DFT results

Calculations on L21 Cu₂TiIn with r2SCAN yield a ρ of 8.08 g cm⁻³, a cohesive energy of the solid of 3.87 eV/atom and a total density of states (TDOS) at EF of 0.45 per eV per atom.
As measured, K2PtI6 (P4/mnc) has a band gap of 1.36 eV (powder). With r2SCAN+rVV10, we obtain for dipotassium hexaiodoplatinate (space group I4/m) a calculated Eg (direct) of 1.15 eV.
Calculations on Li₂PdBe (space group F-43m) with r2SCAN yield a volume of 12.0 Å³ per atom.
Calculations on AuSCl (space group P2₁/c) with r2SCAN+D4 yield a calculated energy gap of 1.29 eV.
With r2SCAN+rVV10, we obtain for NaBi5S8 (space group C2/m) a static εr of 75.0.
With r2SCAN, we obtain for rubidium triborate (space group P2₁2₁2₁) a r2SCAN-calculated ε_inf of 2.37.
With HSE06, we obtain for CaMg3GeN4 (space group Cm) a calculated energy gap of 2.36 eV.
Calculations on Sr₅Au₂O₈ (space group I4/mmm) (start: r²SCAN) with G0W0 from r2SCAN yield a smallest vertical quasi-particle gap at the G₀W₀ level with an r²SCAN reference of 3.39 eV and a difference between the direct and fundamental band gaps (G0W0 from r2SCAN) of 0.00 eV.
With r2SCAN, from the Fermi surface, we obtain for SnNbSe₂ (space group P-6m2) an average plasma frequency ωp of 3.74 eV.
Calculations on Li₃LaSbAs (space group P2/m) (gap: G0W0, wavelength: 1064, thickness: 500) with r2SCAN with independent particles and G0W0's gap yield a high-frequency dielectric constant ε∞ in the independent-particle approximation of 11.39.
Calculations on ordered Ba₀.₅Sr₀.₅O (space group Fd-3m) with HSE06 yield a volume of 19.1 Å³ per atom.
Calculations on LaOs2Si2 (space group I4/mmm) with r2SCAN+rVV10 yield a ρ of 10.76 g cm⁻³, an energy relative to the most stable decomposition products of -104 meV/atom, a cohesive energy of the solid of 6.96 eV/atom and a total density of states (TDOS) at EF of 0.43 per eV per atom.
With DD-r2SCANH with spin-orbit coupling, we obtain for NbSe2Br2 (space group C2/m) a minimum direct energy gap less the fundamental gap with the dielectric-dependent hybrid DD-r²SCANH of 0.04 eV.
Calculations on KCaIrH₆ (space group F-43m) with vdW-DF3-opt2 yield a ΔEf of -0.54 eV/atom.
With DD-r2SCANH with spin-orbit coupling, we obtain for Sr₂ZnBeF₈ (space group P2₁) a calculated energy gap of 11.64 eV.
With r2SCAN+D4, we obtain for (HF)₄(ClF) (space group P1) a calculated Eg (direct) of 3.82 eV.
With PBEsol, we obtain for BeB2C2 (space group P63/mmc) a mean linear thermal expansion coefficient at room temperature (full QHA, PBEsol) of 3.6 10⁻⁶/K and a PBEsol percentage of the other modes' thermal expansion cancelled at room temperature by phonons that stiffen on expansion of 2 %.
With r2SCAN, we obtain for NaHgF3 (space group P42/mmc) a ρ of 4.58 g cm⁻³ and a cohesive energy of the solid of 2.84 eV/atom.
Experiment gives Y2Pd2Pb (P4/mbm) a volume of 21.95 Å³/atom (diffraction). Calculations on Y₂Pd₂Pb (space group P4/mbm) with PBE yield a volume of 22.9 Å³ per atom.
With HSE06, of the electrons alone, at long wavelengths, we obtain for RbInW₂O₈ (space group P-3m1) a birefringence δ of 0.032 and an index of refraction of 1.614.
Calculations on lithium zinc arsenide (space group P6₃mc) with HSE06, on the structure from r2SCAN yield a HSE06 electronic dielectric constant of 11.11.
Calculations on SrMgIn8 (space group P4/m) (wavelength: 633, thickness: 10) with PBEsol, from the optical spectrum yield a conduction-electron plasma energy of 5.84 eV.
With r2SCAN+rVV10, we obtain for PrRh₃B₂ (space group P6/mmm) (remark: 4f moments left out) a net spin moment of 0.00 μ_B/atom.
Calculations on AuAlTe₂ (space group Ibam) with r2SCAN+D4 yield a ΔEf of -0.36 eV/atom.
Calculations on Li₄Bi₂O₅ (space group Cmcm) with r2SCAN yield an electron effective mass for density of states calculations of 1.80 mₑ, a m*e along the lightest axis of 0.17 mₑ, a heaviest principal electron mass of 45.71 mₑ, a vertical energy gap from the conduction band edge to the next band up of 0.05 eV, a hole density-of-states effective mass of 5.85 mₑ and a smallest principal effective mass of holes of 3.79 mₑ.
With HSE06, we obtain for thallous perrhenate (space group Pnma) a calculated energy gap of 4.51 eV.
With r2SCAN, we obtain for La2C2I (space group P3121) a net spin moment of 0.00 μ_B/atom.
With r2SCAN, we obtain for ZrMoP (space group P-62m) a net spin moment of 0.00 μ_B/atom.
With r2SCAN+rVV10, we obtain for Rb2NaTlI6 (space group Fm-3m) a ΔEf of -1.05 eV/atom.
With r2SCAN, we obtain for CsNb₂HO₅ (space group C2) (spin-paired calculation) a ΔEf of -2.41 eV/atom.
Calculations on Na₂Be₃Al₂F₁₄ (space group P2₁) with r2SCAN+rVV10 yield a net spin moment of 0.00 μ_B/atom.
Calculations on silver bismuth sulphide (space group R-3m) with r2SCAN+D4 yield an electron effective mass for density of states calculations of 0.44 mₑ, a smallest vertical gap to the next band up among states near the conduction band edge of 1.50 eV, a m*e along the lightest axis of 0.19 mₑ, a heaviest principal electron mass of 2.52 mₑ, a vertical energy gap from the conduction band edge to the next band up of 1.95 eV and a hole density-of-states effective mass of 1.70 mₑ.